Calculated properties

Crystal; Symmetry; System; experiment; Functional; Remark; Result
GeS2; P42/nmc; -; -; PBE+D3; -; calculated lowest direct band-gap energy E_dir 1.146 eV
hexagonal WMoO4; P-6m2; +1% strain applied along the [1-100] axis; -; PET-MAD-S 1.6+D3(BJ) (machine-learned potential); without LO-TO splitting; highest phonon wavenumber at q = 0 (without LO–TO splitting) 776 1/cm
trigonal CdMn3Se4; P3m1; (0001) plane strained biaxially by +2.4%, remaining dimensions unchanged; -; PBE; -; total magnetic moment per atom 1.88 Bohr magnetons per atom
tetragonal Ag2FeGeTe4; I-42m; -; -; PET-OMat-S (machine-learned potential); not the ground state; atomic volume 25.9 Å^3/atom
Pb2FeCoO6; Fm-3m; -; -; r2SCAN; -; "average DOS within approximately ±0.2 eV of the Fermi level 0.485 states/eV per atom; spin polarisation in the vicinity of the Fermi level -30.96 %; maximum local spin moment 3.036 μB"
monoclinic Ru6PdNiSi4; Pm; (001)-plane biaxial strain: -2.25%; -; PBE; -; "maximum first-shell bond length around nickel 2.844 angstrom; (001) out-of-plane strain 2.654 %"
monoclinic InAsOF5; C2/m; -; -; HSE06@PBE; -; calculated electronic band gap 2.17 eV
monoclinic hafnium titanate (HfTiO4); Pc; (010)-plane biaxial strain: -1%; -; PBEsol; doubtful; m_h* (harmonic average over directions) 2.071 m_e
BaTaO3; Pm-3m; on the lattice of BaCeO3; -; r2SCAN; -; average DOS within approximately ±0.2 eV of the Fermi level 0.345 states/eV per atom
K2Sn2AsSb; P3m1; +2% uniaxial strain along [1-100], other dimensions held; -; PET-OMAD-S+D3(BJ) (machine-learned potential); -; "strain-induced change in total energy 1.857 meV per atom; axial stress under uniaxial loading (tensile positive) 0.950 GPa"
monoclinic Hf3ZrSe8; P2/m; -; -; HSE06@PBE; -; calculated electronic band gap 1.21 eV
tetragonal SrCaZr2O6; P4/mmm; -; -; PBEsol; doubtful; m_h* (harmonic average over directions) 1.248 m_e
edgarbaileyite (Hg6Si2O7); -; +0.5% strain applied along the [010] axis; unstrained Hg6Si2O7 (C2/m): volume 16.74 Å³/atom (diffraction); CHGNet 0.3.0 (machine-learned potential); -; atomic volume 18.7 Å^3/atom
LaLuSc2O6; P4/mmm; -; -; PBE; -; "density 6.316 g/cm³; mean NN distance 2.182 angstrom; lattice parameter a 5.709 angstrom; c 4.032 angstrom; mean Sc-site bond distance (CN = 6) 2.018 angstrom"
eta2-AlCu; C2/m; started as P-1; -; PBEsol; -; "average DOS within approximately ±0.2 eV of the Fermi level 0.212 states/eV per atom; energy relative to the C2/m phase -0.85 meV per atom"
monoclinic GaAl3As4; Cm; [001]–[010] shear strain: +4.5%; -; revPBE+D3(BJ); -; m_h* (harmonic average over directions) 0.237 m_e
trigonal SiGe2C; P3m1; -; -; r²SCAN+rVV10; -; atomic volume 17.2 Å^3/atom
trigonal In2NAs; P3m1; (0001)-plane biaxial strain: -0.75%; -; PBE; -; (0001) out-of-plane strain 0.547 %
orthorhombic TiNiSi4; Amm2; -; -; PBEsol; -; atomic volume 13.1 Å^3/atom
cubic Pb2TiReO6; Fm-3m; -; -; PBEsol; doubtful; average DOS within approximately ±0.2 eV of the Fermi level 0.436 states/eV per atom
trigonal bismuth(III) iodide (BiI3); P-31m; -; BiI3 (R-3): formation enthalpy -0.3905 eV/atom (298 K); rev-vdW-DF2; -; formation energy from the elements -0.80 eV/atom
rhombohedral lanthanum aluminium oxide; R-3c; +2.4% strain applied along the [1-100] axis; -; LDA; -; "strain-induced change in total energy 5.271 meV per atom; axial stress under uniaxial loading (tensile positive) 7.276 GPa"
rhombohedral YSc2InN4; R3m; -; -; PET-OMAD-S (machine-learned potential); -; atomic volume 12.3 Å^3/atom
Ag2InAl3; Fmm2; -; -; vdW-DF; -; calculated electronic band gap 0.00 eV
wurtzite zinc monoselenide; P63mc; -; density 5.266 g/cm³ (wurtzite), a = 3.996, c = 6.55 Å (wurtzite); PBE; -; "density 5.065 g/cm³; mean NN distance 2.485 angstrom; lattice parameter a 4.052 angstrom; c 6.655 angstrom; mean Se-site bond distance (CN = 4) 2.486 angstrom"
Cd2Be2ZnTe5; R3m; -; -; SevenNet-0 (machine-learned potential); -; bulk modulus B 44 GPa
orthorhombic AgLiTe; Pnma; -; -; LDA; -; conduction-band effective mass 0.30 m_e
D03 triiron silicide; -; -; ordered moment 2.3 μB (DO3, for Fe, B site, neutron diffraction); r2SCAN; -; "average DOS within approximately ±0.2 eV of the Fermi level 0.725 states/eV per atom; ⟨v_F⟩ 4.078 10⁵ m/s; spin polarisation in the vicinity of the Fermi level -43.81 %; maximum local spin moment 2.647 μB"
cubic rubidium tribromoplumbate; -; pressurized to 2 GPa; -; WC; -; m_h* (harmonic average over directions) 0.119 m_e
rhombohedral GeSi4; R3m; +3% strain applied along the [0001] axis; -; SevenNet-0 (machine-learned potential); -; "strain-induced change in total energy 6.655 meV per atom; axial stress under uniaxial loading (tensile positive) 3.321 GPa"
tetragonal NiAg3; P4/mmm; -1.5% [110] uniaxial strain, lateral dimensions fixed; -; MACE-MPA-0 (machine-learned potential); -; lowest q = 0 optical phonon frequency ν_opt (minus sign if imaginary) 78.98 1/cm
monoclinic manganese thiophosphate (MnPS3); C2/m; (001)-plane biaxial strain: +2.4%; unstrained MnPS3 (C2/m): ordered moment 4.43 μB (for Mn, by neutron diffraction); PBE; -; maximum local spin moment 4.125 μB